Simulation summary

ScTcB2 [I4_1md]; r2SCAN; calculated minimum direct energy gap 0.46 eV
Cu3PS4 [I-42m]; HSE06; calculated minimum direct energy gap 2.28 eV
vacancy-ordered double perovskite Cs2TeBr6 [Fm-3m]; r2SCAN+rVV10; calculated minimum direct energy gap 2.38 eV
K2GaAlSi2 [P-6m2]; HSE06; calculated minimum direct energy gap 1.05 eV
hexagonal Y2O2S; r2SCAN; calculated minimum direct energy gap 3.77 eV
Ra2CaBr6 [P-62m]; HSE06; calculated minimum direct energy gap 4.50 eV
Tl2Sr2(CO3)3 [I2_13]; HSE06; calculated minimum direct energy gap 4.85 eV; calculated SOC-corrected band gap 4.56 eV
K2CeF6 [P-62m]; HSE06; calculated minimum direct energy gap 4.47 eV
GeBrF [Pnma]; HSE06; calculated minimum direct energy gap 4.21 eV
CsHg2AsI2 [P-4m2]; HSE06; calculated minimum direct energy gap 1.35 eV; calculated SOC-corrected band gap 1.18 eV
CuBS2 [I-42d]; HSE06; calculated minimum direct energy gap 2.75 eV [observed: band gap = 3.61 eV (powder, UV-Vis diffuse reflectance)]
Rb3BP2 [Immm]; HSE06; calculated minimum direct energy gap 2.58 eV
Tl2O [R-3m]; HSE06+D3; calculated minimum direct energy gap 1.05 eV; mass per unit volume 10.86 g/cm^3; energy above the convex hull of competing phases -47 meV/atom [observed: density = 10.36 g/cm³ (rhombohedral)]
BaCuScSe3 [Cmcm]; HSE06; calculated minimum direct energy gap 1.75 eV
KCuS [Pnma]; HSE06; calculated minimum direct energy gap 2.98 eV
CuSnTaS5 [P2_1/m]; r2SCAN; calculated minimum direct energy gap 0.50 eV